We ran r2SCAN+U on FeMn2AsO8 (space group #65) and found that its largest atomic moment is 3.95 μB, its magnetisation is 0.00 T and its lead of parallel spins over the best other order is -27 meV per magnetic atom. When orthorhombic CoLa2O4 is calculated with r2SCAN+U, the density is 6.82 g/cm³ and the energy above competing phases is 13 meV/atom. When Fe4Sr4O11 (space group #139) is calculated with r²SCAN, the calculated least direct gap is 1.15 eV. We ran r²SCAN on ZnRuSc (space group #63) and found that its volume is 16.1 Å³/atom. Measurements on CaPd3Ti4O12 (Im-3) find a volume of 10.54 Å³/atom (300 K, diffraction). We ran r²SCAN on CaPd3Ti4O12 (space group Im-3) and found that its volume is 10.5 Å³/atom. When Sn2RbF5 (space group #11) is calculated with HSE06, the calculated band gap is 4.17 eV. When Ti3Tl3I14 (space group #2) is calculated with r2SCAN+rVV10 (remark: the magnetic order is undecided), the magnetic moment is 0.05 μB/atom. When NiLa3Sb5 (space group #193) is calculated with r²SCAN, the density is 7.26 g/cm³, the energy above competing phases is 171 meV/atom, the cohesive energy is 4.16 eV/atom and the states at Fermi level is 0.52 per eV per atom. We ran r2SCAN+rVV10 on Ta2OsPtSn2 (space group I-42d) and found that its volume is 19.9 Å³/atom. We ran r2SCAN+U fit to orders on FeVO3 (space group R-3) (transition: Curie) and found that its Curie-Weiss temperature by the fit to orders is -580 K, its magnon bandwidth by the fit to orders is 207 meV and its spin-wave stiffness by the fit to orders is 340 meV Å². As measured, BiSe (P-3m1) has a density of 7.98 g/cm³. When bismuth monoselenide (BiSe) (space group #82) is calculated with r2SCAN+rVV10, the density is 7.26 g/cm³, the energy above competing phases is 217 meV/atom, the cohesive energy is 2.77 eV/atom and the states at Fermi level is 0.05 per eV per atom. We ran PBE on MoCrCl6 (space group #162) and found that its volume is 31.8 Å³/atom. When RuNi3Li2O8 (space group #12) is calculated with r2SCAN+U, the density is 5.00 g/cm³ and the energy above competing phases is 14 meV/atom. When tetrafluorophosphorane (PHF4) (space group #63) is calculated with r2SCAN+D4, the calculated band gap is 8.68 eV. When KBe2(BO3)F2 (R32) is measured, the optical gap is 8.45 eV (UV absorption edge). We ran PBE0 on KBe2(BO3)F2 (space group R32) and found that its band gap by PBE0 is 8.91 eV. We ran r²SCAN on LiMnRhO4 (space group Imma) and found that its density is 5.30 g/cm³, its energy above competing phases is -29 meV/atom and its cohesive energy is 4.85 eV/atom. We ran DD-r2SCANH on disodium disilicate (Na2Si2O5) (space group #37) and found that its excess of the least direct gap over the band gap by DD-r2SCANH is 0.12 eV. When Al2W4VTa (space group #115) is calculated with r²SCAN, the density is 13.79 g/cm³, the energy above competing phases is 30 meV/atom, the cohesive energy is 6.61 eV/atom and the states at Fermi level is 0.36 per eV per atom. We ran PBE on NdMn2SiC (space group Cmcm) (remark: 4f levels left out) and found that its calculated band gap is 0.00 eV. We ran r2SCAN+rVV10 on anti-Ruddlesden-Popper Ca4Sb2O (space group #139) and found that its static permittivity behind the polarons is 21.9 and its mean energy of the longitudinal polar phonons is 28 meV. When manganese mononitride (MnN) (space group #216) is calculated with r²SCAN, the magnetic moment is 0.00 μB/atom. We ran HSE06 on ordered NbSe1.5S0.5 (space group #156) and found that its calculated band gap is 0.00 eV. When Mn2Hg3Se3 (space group #164) is calculated with r2SCAN+rVV10, the volume is 23.3 Å³/atom. We ran PBE on NdCrB2S (space group P3m1) and found that its volume is 13.3 Å³/atom.